Simulation summary

compound	space group	theory	remark	result	experimental value
δ′-NbN	P63/mmc	PET-MAD-S 1.6 (machine-learned potential)	-	V/N 10.7 Å^3/atom	volume = 10.55 Å³/atom (diffraction)
SnSiO₄	P2₁2₁2	GGA-PBEsol	without LO-TO splitting	highest phonon wavenumber at q = 0 (without LO–TO splitting) 794 cm⁻¹	-